DFT results

## dibismuth trimolybdenum dodecaoxide (Bi₂Mo₃O₁₂) (space group P2₁/c)
G0W0 with the Bethe-Salpeter equation (from r²SCAN) results
calculated optical bandgap at the G0W0/BSE level: 3.68 eV
G0W0-BSE energy of the first direct exciton: 3.71 eV
calculated exciton binding energy included in the optical gap: 0.50 eV
measured: band gap 2.88 eV

## magnesium disulfate (MgS₂O₇) (space group P-1)
G0W0 with the Bethe-Salpeter equation (from r²SCAN) results
calculated optical bandgap at the G0W0/BSE level: 8.24 eV
G0W0-BSE energy of the first direct exciton: 8.24 eV
calculated exciton binding energy included in the optical gap: 1.87 eV

## AlY₃O₆ (space group Cmc2₁)
G0W0 with the Bethe-Salpeter equation (from r²SCAN) results
remark: estimated for the indirect exciton, with the direct one at 6.26 eV
calculated optical bandgap at the G0W0/BSE level: 6.12 eV

## lithium metagermanate (Li₂GeO₃) (space group Cmc2₁)
G0W0 with the Bethe-Salpeter equation (from r²SCAN) results
calculated optical bandgap at the G0W0/BSE level: 6.10 eV
G0W0-BSE energy of the first direct exciton: 6.13 eV
calculated exciton binding energy included in the optical gap: 0.90 eV
measured: optical gap 6.0 eV

## CdRb₂O₂ (space group Pbcn)
G0W0 with the Bethe-Salpeter equation (from r²SCAN) results
calculated optical bandgap at the G0W0/BSE level: 2.77 eV
G0W0-BSE energy of the first direct exciton: 2.82 eV
calculated exciton binding energy included in the optical gap: 0.43 eV

## Na₂SiTeO₆ (space group R3)
G0W0 with the Bethe-Salpeter equation (from r²SCAN) results
remark: estimated for the indirect exciton, with the direct one at 5.54 eV
calculated optical bandgap at the G0W0/BSE level: 5.40 eV

## Pr₂CaTe₄ (space group I-42d)
G0W0 with the Wannier-Mott model (from r²SCAN) results
remark: with the binding by the Wannier-Mott model; 4f levels left out
calculated optical bandgap at the G0W0/BSE level: 2.11 eV
G0W0-BSE energy of the first direct exciton: 2.14 eV

## In₄CdP₄Se (space group R3m)
G0W0 with the Wannier-Mott model (from r²SCAN) results
remark: with the binding by the Wannier-Mott model
calculated optical bandgap at the G0W0/BSE level: 1.29 eV
G0W0-BSE energy of the first direct exciton: 1.29 eV

## GaIn₃O₆ (space group Ia-3)
G0W0 with the Wannier-Mott model (from r²SCAN) results
remark: with the binding by the Wannier-Mott model
calculated optical bandgap at the G0W0/BSE level: 2.92 eV
G0W0-BSE energy of the first direct exciton: 3.00 eV

## lithium indate (LiInO₂) (space group I4₁/amd)
G0W0 with the Bethe-Salpeter equation (from r²SCAN) results
remark: estimated for the indirect exciton, with the direct one at 4.32 eV
calculated optical bandgap at the G0W0/BSE level: 3.67 eV
measured: optical gap 4.0 eV (from a Tauc plot, at an unstated temperature, by diffuse reflectance, on a powder)

## MoRb₂Se₄ (space group Pnma)
G0W0 with the Bethe-Salpeter equation (from r²SCAN) results
calculated optical bandgap at the G0W0/BSE level: 1.79 eV
G0W0-BSE energy of the first direct exciton: 1.79 eV
calculated exciton binding energy included in the optical gap: 0.39 eV

## Li2TaNbO6 (space group R3)
G0W0 with the Bethe-Salpeter equation (from r²SCAN) results
calculated optical bandgap at the G0W0/BSE level: 4.77 eV
G0W0-BSE energy of the first direct exciton: 4.81 eV
calculated exciton binding energy included in the optical gap: 0.74 eV

## SnZrO₄ (space group Cmmm)
G0W0 with the Bethe-Salpeter equation (from r²SCAN) results
calculated optical bandgap at the G0W0/BSE level: 4.11 eV
G0W0-BSE energy of the first direct exciton: 4.11 eV
calculated exciton binding energy included in the optical gap: 0.27 eV

## HfSiO4 (space group I41/amd)
G0W0 with the Bethe-Salpeter equation (from r²SCAN) results
remark: estimated for the indirect exciton, with the direct one at 7.40 eV
calculated optical bandgap at the G0W0/BSE level: 7.02 eV
measured: HfSiO4 (amorphous): band gap 6.0 eV

## CeCa₂O₄ (space group Pbam)
G0W0 with the Bethe-Salpeter equation (from r²SCAN) results
remark: estimated for the indirect exciton, with the direct one at 3.69 eV
calculated optical bandgap at the G0W0/BSE level: 3.56 eV

## Mg(CH₅N₃)₆(BH₄)₂ (space group R-3)
G0W0 with the Bethe-Salpeter equation (from r²SCAN) results
remark: estimated for the indirect exciton, with the direct one at 6.59 eV
calculated optical bandgap at the G0W0/BSE level: 6.46 eV

## rock-salt calcia
G0W0 with the Bethe-Salpeter equation (from r²SCAN) results
remark: estimated for the indirect exciton, with the direct one at 6.37 eV
calculated optical bandgap at the G0W0/BSE level: 5.92 eV
measured: band gap 6.9 eV (direct, optical)